DFT results

formula, symmetry, case, functional, remark, bulk modulus K [GPa], lab value
Ti3MoIn2, Cmmm, -, r2SCAN, -, 127, -
tetragonal IrPt, I4_1/amd, -, HSE06, -, 339, "Ir0.5Pt0.5 (fcc solid solution, Fm-3m): bulk modulus = 321 GPa (300 K, synchrotron XRD in diamond anvil cell)"
hexagonal ScSb, P6_3/mmc, relaxed from the NiAs structure type, vdW-DF2, -, 56, "ScSb (Fm-3m): bulk modulus = 58 GPa (powder, synchrotron X-ray diffraction under pressure)"
monoclinic GaAlAsSb, P2/m, -, PET-OMAD-S (machine-learned potential), -, 51, -
L12 AgCu3, Pm-3m, -, r2SCAN, -, 141, -
hexagonal Mg3N2, P6_3/mmc, -, r2SCAN, -, 119, -
hexagonal RbCaLuF6, P-6, -, PBEsol, -, 79, -
tetragonal Fe2NiZnC, P4/mmm, same cell size and shape as Fe2NiZnN, PBEsol, -, 214, -
tetragonal Rh3Mg2In, P4/mmm, -, SevenNet-0 (machine-learned potential), -, 140, -
monoclinic Mg3LuTi2N3O3, C2/m, -, PBEsol, -, 196, -
rhombohedral Ta2Au2C, R-3m, -, HSE06, -, 201, -
tetragonal Co2NiGe, P4/mmm, -, MACE-MPA-0 (machine-learned potential), doubtful: it relaxed to a cell whose proportions differ from the given one's by over 8%, 195, -